Simulation summary

CsSrCl3 (space group Cmcm), (110) surface, 4.1 Å film by PBE+D3 -> conduction band minimum below the vacuum level 1.62 eV
(110) tetragonal TiPdZn2 surface (space group P4/mmm, tetragonal), 4.2 Å thin film by PBEsol -> DOS near EF (about ±0.2 eV) 0.947 states/eV per atom
(010) orthorhombic AlTaO4 surface (space group Pbcn, orthorhombic), 16.9 Å thin film by r2SCAN -> E_vac − E_VBM 7.35 eV
(110) zinc-blende GaAs surface (space group F-43m, cubic), 16.3 Å thin film by MS2 (remark: doubtful: it includes the strain energy of another functional's geometry) -> specific surface energy 0.71 J/m² [observed: surface energy 0.87 J/m² ((110) face, fracture energy, fracture experiments)]
Cd2Mg8S8TeSe (space group Pm) by PBE+D3(BJ) (remark: doubtful: it includes the strain energy of another functional's geometry) -> formation energy -1.22 eV/atom
SnGeSiN4 (space group P21/m), (010) surface, 7.8 Å film by LDA -> avg. NN distance rNN 1.769 angstrom, slab thickness between the outermost nuclei 6.769 angstrom, shortest interatomic distance d_min 1.627 angstrom
PbSb2O6-type SrSb2O6 (space group P-31m, trigonal) by PBE -> a 5.355 angstrom, c 5.444 angstrom, D_calc 5.246 g/cm^3, avg. NN distance rNN 2.084 angstrom, shortest interatomic distance d_min 2.023 angstrom [observed: a = 5.272, c = 5.366 Å (294 K, diffraction)]
orthorhombic FeSb2 (space group Pnnm, orthorhombic) by SevenNet-0 (machine-learned potential) -> volume per atom 20.4 Å³/atom [observed: volume 20.32 Å³/atom (diffraction)]
rutile GeO2 (space group P42/mnm), (100) surface, 8.9 Å film by PBE+D3(BJ) (remark: doubtful: it includes the strain energy of another functional's geometry) -> specific surface energy 1.18 J/m²
Ag (space group Fm-3m), (111) surface, 21.1 Å film by PBE+D3 -> work function 4.45 eV [observed: work function 4.72 eV (fcc, (111) face, photoelectric measurement)]
(001) B1 ZnO surface, 10.8 Å thin film by rigid-ion Morse (force field) -> specific surface energy 1.01 J/m²
(0001) trigonal Te surface (space group P3121, trigonal), 10.0 Å thin film by PBE (remark: doubtful: it includes the strain energy of another functional's geometry) -> specific surface energy 0.32 J/m²
CdSnAsP (space group I212121) by PBE -> highest zone-center phonon frequency of the computed cell 303.8 cm-1, mixing energy relative to CdSnAs2 and CdSnP2 in the I-42d structure 4.854 meV/atom
SnPb2SeTe2 (space group P-3m1), (10-10) surface, 15.4 Å film by LDA (remark: doubtful: it includes the strain energy of another functional's geometry) -> specific surface energy 0.50 J/m²
tetragonal Y6GaC2Pb (space group P4/mmm, tetragonal) by LDA -> volume per atom 21.9 Å³/atom
ordered PtSe0.25S1.75, neutral vacancy on the S sublattice (site 3 of 3) in a sheet, 36-atom simulation cell by PBE (remark: doubtful) -> conduction band minimum below the vacuum level 5.07 eV
monoclinic HfSnS2Se2 (space group Pm, monoclinic), two-dimensional (2D) nanosheet, 2 ML by HSE06 (remark: doubtful: the gap is so narrow that the bands may be crossed or inverted) -> theoretical minimum direct band gap 1.103 eV
InGa3Se4 (space group P3m1) by PBE+D3(BJ) -> a 3.830 angstrom, c 16.29 angstrom, D_calc 5.132 g/cm^3, avg. NN distance rNN 2.516 angstrom, mean In–neighbor distance (4 nearest neighbors) 2.614 angstrom
FeSe, (10-10) film, about 10 Å thick, with S for the outermost Se by PBEsol -> net magnetization 1.04 μB per atom
trigonal Al2NP (space group P3m1, trigonal), Si dopant on a N site (site 1 of 3), 1-in-9 replacement by PBE (remark: doubtful) -> total spin moment per cell 0.013 μB, highest spin magnetic moment among all atomic sites 0.002 μB
(11-20) trigonal CoNiSbI surface (space group P3m1, trigonal), 3.9 Å thin film by PBE -> work function 4.11 eV
HfPtS2Te2 (space group Pm), sheet, 1 layer by r²SCAN+rVV10 -> DOS near EF (about ±0.2 eV) 0.261 states/eV per atom
monoclinic Cd2HgTe3 (space group Pm, monoclinic), Zn dopant on a Cd site (site 4 of 4), 1-in-8 replacement by SevenNet-0 (machine-learned potential) -> energy of substitution 0.05 eV
trigonal ordered In0.75Ga0.25Se (space group P3m1, trigonal), S dopant on a Se site (site 1 of 4), 1-in-16 replacement by PBE+D3(BJ) -> a 3.958 angstrom, c 16.45 angstrom, average distance from the impurity site to the 3 nearest atoms 2.540 angstrom, per-atom volume change ΔV/V0 -0.602 %
orthorhombic CoNiSi4 (space group Pmmn, orthorhombic), neutral vacancy on the Ni sublattice, 24-site supercell, all Δμ = 0 relative to the elemental phases by PET-OMat-S (machine-learned potential) -> E_f 2.34 eV
trigonal ordered PtS0.5Se1.5 (space group P3m1, trigonal), neutral vacancy on the Se sublattice (site 1 of 3), 24-site supercell, all Δμ = 0 relative to the elemental phases by TPSS (remark: doubtful: it includes the strain energy of another functional's geometry) -> E_f 1.73 eV
rhombohedral Bi2Te3 (space group R-3m, rhombohedral), two-dimensional (2D) nanosheet, 3 ML by HSE06@PBE -> theoretical minimum direct band gap 0.723 eV [observed: bulk Bi2Te3 (R-3m): smallest direct gap 0.18 eV]
tetragonal Mg2PdAg (space group P4/mmm, tetragonal), Li dopant on an Ag site, 1-in-8 replacement by PBE -> energy of substitution 0.18 eV
dyscrasite (Ag3Sb) (space group Pmm2, orthorhombic), Zn dopant on an Ag site (site 3 of 3), 1-in-24 replacement by LDA -> average distance from the impurity site to the 12 nearest atoms 2.938 angstrom, per-atom volume change ΔV/V0 -0.192 %
tetragonal ThGeSe (space group I4/mmm, tetragonal), neutral Ge antisite on the Se site, 30-atom simulation cell by PBEsol (remark: doubtful) -> DOS near EF (about ±0.4 eV) 0.301 states/eV per atom
(11-20) trigonal Nb2WCN2 surface (space group P3m1, trigonal), 8.8 Å thin film by r2SCAN -> work function 4.30 eV
(001) tetragonal Ba2SnO4 surface (space group I4/mmm, tetragonal), 20.2 Å thin film by HSE06@PBE -> theoretical VBM–CBM gap 3.79 eV